dirhodium phosphide (Fm$\bar{3}$m) by DFT-r2SCAN → lowest principal value of ρ$_{e}$-ph at 300 K from the r2SCAN functional 3.93 μΩ·cm, maximum-to-minimum directional resistivity ratio from the r²SCAN functional 1, phonon-limited resistivity at 77 K from the Ziman formula (r2SCAN) 0.51 μΩ·cm, temperature coefficient of resistivity (TCR) due to electron-phonon scattering at 300 K, calculated with r2SCAN 0.38 % per K, τ$_{Drude}$ (300 K, r2SCAN) 26.5 fs, intraband plasma energy at the r2SCAN level 6.85 eV
scandium monoselenide (P6$_{3}$/mmc) by DFT-r2SCAN → lowest principal value of ρ$_{e}$-ph at 300 K from the r2SCAN functional 23.30 μΩ·cm, maximum-to-minimum directional resistivity ratio from the r²SCAN functional 1.93, phonon-limited resistivity at 77 K from the Ziman formula (r2SCAN) 4.77 μΩ·cm, temperature coefficient of resistivity (TCR) due to electron-phonon scattering at 300 K, calculated with r2SCAN 0.37 % per K, τ$_{Drude}$ (300 K, r2SCAN) 11.1 fs, intraband plasma energy at the r2SCAN level 3.59 eV
CaRh$_{2}$Si$_{2}$ (I4/mmm) by DFT-r2SCAN → lowest principal value of ρ$_{e}$-ph at 300 K from the r2SCAN functional 8.04 μΩ·cm, maximum-to-minimum directional resistivity ratio from the r²SCAN functional 1.63, phonon-limited resistivity at 77 K from the Ziman formula (r2SCAN) 1.09 μΩ·cm, temperature coefficient of resistivity (TCR) due to electron-phonon scattering at 300 K, calculated with r2SCAN 0.40 % per K, τ$_{Drude}$ (300 K, r2SCAN) 21.4 fs, intraband plasma energy at the r2SCAN level 4.59 eV
Li2PdAu (I4/mmm) by DFT-r2SCAN → lowest principal value of ρ$_{e}$-ph at 300 K from the r2SCAN functional 2.91 μΩ·cm, maximum-to-minimum directional resistivity ratio from the r²SCAN functional 2.6, phonon-limited resistivity at 77 K from the Ziman formula (r2SCAN) 0.61 μΩ·cm, temperature coefficient of resistivity (TCR) due to electron-phonon scattering at 300 K, calculated with r2SCAN 0.375 % per K, τ$_{Drude}$ (300 K, r2SCAN) 26.4 fs, intraband plasma energy at the r2SCAN level 7.12 eV
RbPt4Si3 (P4/mmm) by DFT-r2SCAN → lowest principal value of ρ$_{e}$-ph at 300 K from the r2SCAN functional 15.77 μΩ·cm, maximum-to-minimum directional resistivity ratio from the r²SCAN functional 2.77, phonon-limited resistivity at 77 K from the Ziman formula (r2SCAN) 3.18 μΩ·cm, temperature coefficient of resistivity (TCR) due to electron-phonon scattering at 300 K, calculated with r2SCAN 0.37 % per K, Drude relaxation time at 300 K 15.1 fs, intraband plasma energy at the r2SCAN level 4.02 eV
Li$_{3}$Ca$_{4}$RhN$_{4}$ (Cmmm) by DFT-r2SCAN → lowest principal value of ρ$_{e}$-ph at 300 K from the r2SCAN functional 4.26 μΩ·cm, maximum-to-minimum directional resistivity ratio from the r²SCAN functional 88.17, phonon-limited resistivity at 77 K from the Ziman formula (r2SCAN) 1.02 μΩ·cm, temperature coefficient of the phonon-limited resistivity at 300 K 0.471 % per K, τ$_{Drude}$ (300 K, r2SCAN) 45.1 fs, intraband plasma energy at the r2SCAN level 2.97 eV
niobium(III) nitride (P$\bar{6}$2m) by DFT-r2SCAN → lowest principal value of ρ$_{e}$-ph at 300 K from the r2SCAN functional 13.70 μΩ·cm, maximum-to-minimum directional resistivity ratio from the r²SCAN functional 1.12, phonon-limited resistivity at 77 K from the Ziman formula (r2SCAN) 0.94 μΩ·cm, temperature coefficient of resistivity (TCR) due to electron-phonon scattering at 300 K, calculated with r2SCAN 0.46 % per K, τ$_{Drude}$ (300 K, r2SCAN) 37.0 fs, intraband plasma energy at the r2SCAN level 3.05 eV; vs experiment: NbN (Fm-3m): plasma energy 7.17 eV (film, 295 K, Drude-Lorentz fit to published optical spectra)
TaTc (Pm$\bar{3}$m) by DFT-r2SCAN → lowest principal value of ρ$_{e}$-ph at 300 K from the r2SCAN functional 3.76 μΩ·cm, maximum-to-minimum directional resistivity ratio from the r²SCAN functional 1, phonon-limited resistivity at 77 K from the Ziman formula (r2SCAN) 0.46 μΩ·cm, temperature coefficient of resistivity (TCR) due to electron-phonon scattering at 300 K, calculated with r2SCAN 0.38 % per K, τ$_{Drude}$ (300 K, r2SCAN) 44.8 fs, intraband plasma energy at the r2SCAN level 5.39 eV
YCuSi (P6$_{3}$/mmc) by DFT-r2SCAN → lowest principal value of ρ$_{e}$-ph at 300 K from the r2SCAN functional 36.46 μΩ·cm, maximum-to-minimum directional resistivity ratio from the r²SCAN functional 2.54, phonon-limited resistivity at 77 K from the Ziman formula (r2SCAN) 6.20 μΩ·cm, temperature coefficient of the phonon-limited resistivity at 300 K 0.374 % per K, τ$_{Drude}$ (300 K, r2SCAN) 13.3 fs, intraband plasma energy at the r2SCAN level 2.84 eV
rock-salt scandium monosulphide by DFT-r2SCAN → lowest principal value of ρ$_{e}$-ph at 300 K from the r2SCAN functional 33.05 μΩ·cm, maximum-to-minimum directional resistivity ratio from the r²SCAN functional 1, phonon-limited resistivity at 77 K from the Ziman formula (r2SCAN) 5.64 μΩ·cm, temperature coefficient of resistivity (TCR) due to electron-phonon scattering at 300 K, calculated with r2SCAN 0.36 % per K, τ$_{Drude}$ (300 K, r2SCAN) 3.3 fs, intraband plasma energy at the r2SCAN level 6.70 eV
A15 Ta$_{3}$Sb by DFT-r2SCAN → lowest principal value of ρ$_{e}$-ph at 300 K from the r2SCAN functional 63.55 μΩ·cm
CrB-type tantalum monoboride by DFT-r2SCAN → lowest principal value of ρ$_{e}$-ph at 300 K from the r2SCAN functional 7.88 μΩ·cm, maximum-to-minimum directional resistivity ratio from the r²SCAN functional 1.5, phonon-limited resistivity at 77 K from the Ziman formula (r2SCAN) 0.90 μΩ·cm, temperature coefficient of the phonon-limited resistivity at 300 K 0.44 % per K, τ$_{Drude}$ (300 K, r2SCAN) 20.5 fs, intraband plasma energy at the r2SCAN level 5.14 eV
Zr$_{4}$InC$_{2}$S (P$\bar{6}$m2) by DFT-r2SCAN → lowest principal value of ρ$_{e}$-ph at 300 K from the r2SCAN functional 15.32 μΩ·cm, maximum-to-minimum directional resistivity ratio from the r²SCAN functional 2.96, phonon-limited resistivity at 77 K from the Ziman formula (r2SCAN) 2.37 μΩ·cm, temperature coefficient of resistivity (TCR) due to electron-phonon scattering at 300 K, calculated with r2SCAN 0.40 % per K, τ$_{Drude}$ (300 K, r2SCAN) 27.8 fs, intraband plasma energy at the r2SCAN level 2.99 eV
fluorite-type CuAl2 (Fm-3m) by DFT-r2SCAN → lowest principal value of ρ$_{e}$-ph at 300 K from the r2SCAN functional 4.02 μΩ·cm, maximum-to-minimum directional resistivity ratio from the r²SCAN functional 1, phonon-limited resistivity at 77 K from the Ziman formula (r2SCAN) 0.36 μΩ·cm, temperature coefficient of the phonon-limited resistivity at 300 K 0.405 % per K, τ$_{Drude}$ (300 K, r2SCAN) 18.2 fs, intraband plasma energy at the r2SCAN level 8.17 eV
TaSiSb (P4/nmm) by DFT-r2SCAN → lowest principal value of ρ$_{e}$-ph at 300 K from the r2SCAN functional 25.26 μΩ·cm, maximum-to-minimum directional resistivity ratio from the r²SCAN functional 1.53, phonon-limited resistivity at 77 K from the Ziman formula (r2SCAN) 4.25 μΩ·cm, temperature coefficient of resistivity (TCR) due to electron-phonon scattering at 300 K, calculated with r2SCAN 0.37 % per K, τ$_{Drude}$ (300 K, r2SCAN) 27.0 fs, intraband plasma energy at the r2SCAN level 2.52 eV
LiCu$_{2}$Al (Fm$\bar{3}$m) by DFT-r2SCAN → lowest principal value of ρ$_{e}$-ph at 300 K from the r2SCAN functional 4.27 μΩ·cm, maximum-to-minimum directional resistivity ratio from the r²SCAN functional 1, phonon-limited resistivity at 77 K from the Ziman formula (r2SCAN) 0.64 μΩ·cm, temperature coefficient of resistivity (TCR) due to electron-phonon scattering at 300 K, calculated with r2SCAN 0.378 % per K, τ$_{Drude}$ (300 K, r2SCAN) 15.0 fs, intraband plasma energy at the r2SCAN level 8.74 eV
D023-ZrGa3 (I4/mmm) by DFT-r2SCAN → lowest principal value of ρ$_{e}$-ph at 300 K from the r2SCAN functional 10.21 μΩ·cm
Ir2P (Fm-3m) by DFT-r2SCAN → lowest principal value of ρ$_{e}$-ph at 300 K from the r2SCAN functional 3.83 μΩ·cm
LaCuSi (P6$_{3}$/mmc) by DFT-r2SCAN → lowest principal value of ρ$_{e}$-ph at 300 K from the r2SCAN functional 36.75 μΩ·cm
CaPd$_{2}$B$_{2}$C (I4/mmm) by DFT-r2SCAN → lowest principal value of ρ$_{e}$-ph at 300 K from the r2SCAN functional 24.36 μΩ·cm, maximum-to-minimum directional resistivity ratio from the r²SCAN functional 1.11, phonon-limited resistivity at 77 K from the Ziman formula (r2SCAN) 2.71 μΩ·cm, temperature coefficient of resistivity (TCR) due to electron-phonon scattering at 300 K, calculated with r2SCAN 0.429 % per K, τ$_{Drude}$ (300 K, r2SCAN) 12.3 fs, intraband plasma energy at the r2SCAN level 3.89 eV
hafnium monohydride (P4$_{2}$/mmc) by DFT-r2SCAN → lowest principal value of ρ$_{e}$-ph at 300 K from the r2SCAN functional 12.80 μΩ·cm, maximum-to-minimum directional resistivity ratio from the r²SCAN functional 2.72, phonon-limited resistivity at 77 K from the Ziman formula (r2SCAN) 4.19 μΩ·cm, temperature coefficient of resistivity (TCR) due to electron-phonon scattering at 300 K, calculated with r2SCAN 0.35 % per K, Drude relaxation time at 300 K 12.7 fs, intraband plasma energy at the r2SCAN level 4.17 eV
CaRuGe (P4/nmm) by DFT-r2SCAN → lowest principal value of ρ$_{e}$-ph at 300 K from the r2SCAN functional 34.83 μΩ·cm, maximum-to-minimum directional resistivity ratio from the r²SCAN functional 5.49, phonon-limited resistivity at 77 K from the Ziman formula (r2SCAN) 7.61 μΩ·cm, temperature coefficient of resistivity (TCR) due to electron-phonon scattering at 300 K, calculated with r2SCAN 0.36 % per K, τ$_{Drude}$ (300 K, r2SCAN) 21.4 fs, intraband plasma energy at the r2SCAN level 2.19 eV
Rb$_{2}$Zn$_{3}$GaP$_{4}$ (C222) by DFT-r2SCAN → lowest principal value of ρ$_{e}$-ph at 300 K from the r2SCAN functional 34.28 μΩ·cm
zirconium monophosphide (R3m) by DFT-r2SCAN → lowest principal value of ρ$_{e}$-ph at 300 K from the r2SCAN functional 30.60 μΩ·cm, maximum-to-minimum directional resistivity ratio from the r²SCAN functional 2.55, phonon-limited resistivity at 77 K from the Ziman formula (r2SCAN) 4.35 μΩ·cm, temperature coefficient of resistivity (TCR) due to electron-phonon scattering at 300 K, calculated with r2SCAN 0.39 % per K, τ$_{Drude}$ (300 K, r2SCAN) 32.8 fs, intraband plasma energy at the r2SCAN level 1.97 eV